{"formula": "Sr2Fe3O5", "sg": "Cmmm", "case": "spins alternating (001) planes", "xc": "r2SCAN meta-GGA", "N(E) within ~0.4 eV of E_F [states/eV per atom]": 0.238, "largest single-site spin moment (m_max) [μB]": 3.496, "ΔE relative to the FM-initialized calculation [meV per Fe atom]": -0.43}
{"formula": "BiSn₂SbTe₅", "sg": "P1", "case": "P1 ordered phase, 33% dissimilar pairs", "xc": "DFT-LDA", "remark": "doubtful: it includes the strain energy of another functional's geometry", "energy difference ΔE with respect to the Cm ordered configuration [meV atom⁻¹]": -0.428}
{"formula": "ordered BaMg₀.₅Hg₀.₅As₂", "sg": "I4̄m2", "xc": "PET-MAD-S 1.6 (machine-learned potential)", "average volume per atom [Å³/atom]": 27}
{"formula": "In₃NiCo₂", "sg": "I4/mmm", "case": "I4/mmm ordered phase, 67% dissimilar pairs", "xc": "r2SCAN meta-GGA", "remark": "doubtful: it includes the strain energy of another functional's geometry", "formation energy from the elements [eV per atom]": 0.1}
{"formula": "Co2GaGe", "sg": "Fm-3m", "xc": "BEEF-vdW", "N(E) within ~0.2 eV of E_F [states/eV per atom]": 0.380, "average Fermi velocity [10⁵ m/s]": 4.861, "spin polarization near the Fermi level [%]": 28.93, "Voigt–Reuss–Hill shear modulus [GPa]": 49.07, "E_VRH [GPa]": 133.5, "C11 [GPa]": 231.0}
{"formula": "Ta2Mn3Al", "sg": "P4/mmm", "case": "-1.2% biaxial strain in the (110) plane", "xc": "DFT (PBEsol)", "strain component in the direction normal to (110) [%]": 0.989}
{"formula": "AlNi₄Sc₂Si₃", "sg": "P4̄m2", "xc": "BEEF-vdW", "N(E) within ~0.2 eV of E_F [states/eV per atom]": 0.604}
{"formula": "RaPdCl6", "sg": "R-3m", "xc": "BEEF-vdW", "formation energy from the elements [eV per atom]": -1.3}
{"formula": "CsTaBr6", "sg": "R-3", "xc": "WC", "average volume per atom [Å³/atom]": 34}
{"formula": "FeCl₂", "sg": "P2₁", "xc": "HISS", "remark": "not the ground state", "net spin moment [μ_B/atom]": 0.0, "experiment": "FeCl2 (R-3m): saturation moment per atom = 1.467 μB (single crystal, in a saturating field, 4.2 K, saturation magnetisation above the metamagnetic transition)"}
{"formula": "SnHgAg₂Se₄", "sg": "Pmn2₁", "case": "under uniaxial strain of +1% in the [010] direction", "xc": "DFT (PBEsol)", "average volume per atom [Å³/atom]": 27, "experiment": "unstrained SnHgAg2Se4 (Pmn21): volume = 27.13 Å³/atom (diffraction)"}
{"formula": "NbTiSi₂As₂", "sg": "P4mm", "xc": "DFT (PBEsol)", "C33 [GPa]": 311.6, "C44 [GPa]": 102.2, "ν_H": 0.205, "longitudinal wave speed c_L in a polycrystal [km s⁻¹]": 6.988, "v_t (polycrystal) [km s⁻¹]": 4.258, "θ_D from elastic constants [K]": 560.7}
{"formula": "InAu₆Ca₂", "sg": "Fm3̄m", "xc": "r2SCAN meta-GGA", "formation energy from the elements [eV per atom]": -0.5}
{"formula": "NiPdPt₂Co₂", "sg": "P4mm", "xc": "SCAN+rVV10", "average volume per atom [Å³/atom]": 13}
{"formula": "Ir₂Cr", "sg": "Cmcm", "xc": "HSE06 hybrid DFT", "calculated VBM–CBM gap [eV]": 0.0}
{"formula": "CoRbCsAs₂", "sg": "Cmcm", "xc": "DFT (PBE)", "formation energy from the elements [eV per atom]": -0.3}
{"formula": "Nb2CrRu", "sg": "Fm-3m", "xc": "DFT (PBEsol)", "formation energy from the elements [eV per atom]": -0.1}
{"formula": "Zn₅NiSc₆", "sg": "Immm", "xc": "DFT (PBEsol)", "average volume per atom [Å³/atom]": 18}
{"formula": "orthorhombic KCNS", "case": "under uniaxial strain of +1% in the [100] direction", "xc": "DFT-LDA", "energy relative to the unstrained structure [meV atom⁻¹]": 0.159, "stress along the uniaxial loading direction (positive for tension) [GPa]": 0.288}
{"formula": "Al₂MnGe", "sg": "Cmcm", "case": "biaxially strained by +3% in the (010) plane, cell otherwise fixed", "xc": "PET-OMat-S (machine-learned potential)", "energy relative to the unstrained structure [meV atom⁻¹]": 20.36, "mean biaxial stress (tension positive) [GPa]": 6.811}
{"formula": "Bi4Ta2O11", "sg": "P-1", "xc": "SevenNet-0 (machine-learned potential)", "formation energy from the elements [eV per atom]": -2.0}
{"formula": "C₃₄H₂₈N₄", "sg": "C2/m", "case": "at 1.5 GPa", "xc": "rVV10", "frequency of the lowest Γ-point optical mode (negative values denote imaginary frequencies) [cm^-1]": 27.39}
{"formula": "C₁₂H₁₆Cl₂AuN₄O₈", "sg": "P1̄", "xc": "DFT-LDA", "N(E) within ~0.4 eV of E_F [states/eV per atom]": 0.066}
{"formula": "PtFe₃Hf₄", "sg": "Pmmm", "case": "ferromagnetic order", "xc": "AM05", "net spin moment [μ_B/atom]": 0.2}
{"formula": "Ga₂B₃N₅", "sg": "Cm", "case": "biaxially strained by +1.5% in the (010) plane, cell otherwise fixed", "xc": "DFT (PBEsol)", "remark": "doubtful", "hole effective mass (harmonic mean over directions) [m_0]": 0.651}
{"formula": "PbZr₂KO₆", "sg": "C2/c", "xc": "r2SCAN meta-GGA", "mean distance between the zirconium site and the 4 closest atoms [Å]": 2.014}
{"formula": "Al₂Ni₄La", "sg": "I4/mmm", "xc": "BEEF-vdW", "N(E) within ~0.2 eV of E_F [states/eV per atom]": 0.630}
{"formula": "TaZrSc₂N₄", "sg": "P2/m", "xc": "SCAN", "remark": "doubtful: it includes the strain energy of another functional's geometry", "formation energy from the elements [eV per atom]": -1.9}
{"formula": "CuKRb₂Cs₂As₂", "sg": "R3̄m", "xc": "HSE06 hybrid DFT", "calculated VBM–CBM gap [eV]": 1.2}
{"formula": "Ga₂ZnIr₂Co₂Fe", "sg": "P4mm", "xc": "MACE-MPA-0 (machine-learned potential)", "formation energy from the elements [eV per atom]": -0.2}
{"formula": "Al₄FeMn₃", "sg": "P4/mmm", "xc": "PET-OMat-S (machine-learned potential)", "remark": "doubtful: it relaxed to a cell whose proportions differ from the given one's by over 8%", "B_0 [GPa]": 141}
{"formula": "SnSiO3", "sg": "Cmcm", "xc": "SevenNet-l3i5 (machine-learned potential)", "remark": "without LO-TO splitting", "ω_max(Γ) [cm^-1]": 692}